Q: What does r2SCAN+rVV10 give for the (103) surface of Ac2BaGeSe2 in Pmmn?
A: The E_surf is 0.62 J m⁻².

Task: estimate the r2SCAN+rVV10 result for the (100) surface of Zr2YO5Cl in P21/c.
Answer: E_surf 0.21 J m⁻²

Q: What does r2SCAN+rVV10 give for the (210) surface of ordered Hf1.5Zr1.5O5Se in Pc?
A: The E_surf is 1.58 J m⁻².

Task: estimate the r²SCAN result for Ta3AgBa4O12 in Im-3m.
Answer: atomic volume 14.6 Å3/atom

Task: estimate the r²SCAN result for HfLuC2 in R-3m.
Answer: E_form -0.67 eV/atom

Task: estimate the r²SCAN result for CoGeAs in P21/c.
Answer: incompressibility 130 GPa

Task: estimate the r²SCAN result for Pd5Li2H3 in I4/mmm.
Answer: E_form -0.21 eV/atom

Q: What does r2SCAN+rVV10 give for SnHgCu2Te3S in Cm?
A: The density ρ is 6.53 g/cm3, the E_hull (compound itself excluded from the hull) is 35 meV/atom and the cohesive energy E_c is 3.08 eV/atom.

Q: What does PBE0 give for RuK4Sb3F24 in Pmmm (remark: the magnetic order is undecided)?
A: The net magnetic moment μ is 0.09 Bohr magnetons per atom.

Q: What does r²SCAN give for the (510) surface of Be2SiS2Br4 in Ibam?
A: The E_surf is 0.03 J m⁻².

Q: What does r²SCAN give for TiScN2 in P63/mmc?
A: The E_form is -1.97 eV/atom.

Task: estimate the HSE06 result for Nb6Mg2Ba7O24 in R-3m.
Answer: atomic volume 13.8 Å3/atom

Task: estimate the r²SCAN result for W2IrGaY2O12 in P21.
Answer: elastic shear modulus 87 GPa and E 225 GPa

Q: What does r²SCAN give for ordered Mg2.75Cd0.25PN in Cm?
A: The atomic volume is 14.7 Å3/atom.

Task: estimate the r2SCAN+rVV10 result for the (001) surface of YNaS4 in P4/nbm (atoms: as cut, against: TiO2).
Answer: semi-local DFT ionization potential (IP) 1.24 eV, semilocal electron affinity χ = E_vac − E_C 0.00 eV, barrier for electrons from rutile TiO2 without a hybrid 5.34 eV, barrier for holes from rutile TiO2 without a hybrid -6.31 eV and limiting barrier from rutile TiO2 without a hybrid -6.31 eV

Task: estimate the r²SCAN result for Pt24Co7Si in Pm-3m.
Answer: E_form -0.15 eV/atom

Q: What does PBEsol give for a H interstitial (H_i) in ZrSc3C3 in I4132?
A: The binding energy of a single interstitial H atom is 1.37 eV, the relaxation volume Ω_rel of an interstitial hydrogen atom is -2.0 Å^3 and the total magnetic moment of the cell with one extra H atom relative to the pristine cell is -0.93 μB.

Q: What does r²SCAN give for Ga7Pd16Ta2Zr4 in P4/mmm?
A: The density ρ is 10.50 g/cm3, the E_hull (compound itself excluded from the hull) is 72 meV/atom, the cohesive energy E_c is 4.93 eV/atom and the N(E_F) is 0.41 per eV per atom.

Task: estimate the r2SCAN+rVV10 result for Ba2SrBeO4 in P21/c.
Answer: density ρ 5.53 g/cm3, E_hull (compound itself excluded from the hull) 22 meV/atom and cohesive energy E_c 5.66 eV/atom

Experimentally, Pd2Si (P-62m) has a volume of 13.94 Å³/atom (diffraction).
Task: estimate the r²SCAN result for Pd2Si in I4/mmm.
Answer: atomic volume 15.3 Å3/atom

Task: estimate the r²SCAN result for the (110) surface of ordered BeGe0.5Si0.5N2 in I-4.
Answer: E_surf 2.51 J m⁻²

Q: What does HSEsol give for Ba2LuMgH3O3 in R3m?
A: The calculated lowest direct bandgap is 4.03 eV, the density ρ is 5.95 g/cm3 and the E_hull (compound itself excluded from the hull) is 101 meV/atom.

Q: What does r2SCAN+rVV10 give for ReLa3O6Cl3 in P63/m?
A: The E_form is -3.07 eV/atom.

Q: What does r²SCAN give for Ba6La2Al4O15 in Cmc21?
A: The calculated lowest direct bandgap is 4.40 eV.

Q: What does r²SCAN give for HfTiAl2 in I4/mmm?
A: The elastic shear modulus is 73 GPa and the E is 181 GPa.

Q: What does r²SCAN give for RaSi2S5 in I-42d?
A: The elastic shear modulus is 15 GPa and the E is 38 GPa.

Q: What does r²SCAN give for Al4Sn3Ta3S20 in P1?
A: The E_form is -0.84 eV/atom.

Task: estimate the r²SCAN result for Ba2MnO3 in Pnma.
Answer: E_form -2.51 eV/atom

Q: What does r2SCAN+rVV10 give for the (11-1) surface of GdHg11PSe4S7 in Pc?
A: The E_surf is 0.37 J m⁻².

Task: estimate the r²SCAN result for Zr2GaC in P63/mmc.
Answer: net magnetic moment μ 0.00 Bohr magnetons per atom

Task: estimate the HSE06 result for Rh8MgNa15F48 in P312.
Answer: calculated VBM–CBM gap 0.00 eV

Q: What does r²SCAN give for Ti3B8O6N8 in P-3?
A: The density ρ is 2.86 g/cm3, the E_hull (compound itself excluded from the hull) is 67 meV/atom and the cohesive energy E_c is 6.75 eV/atom.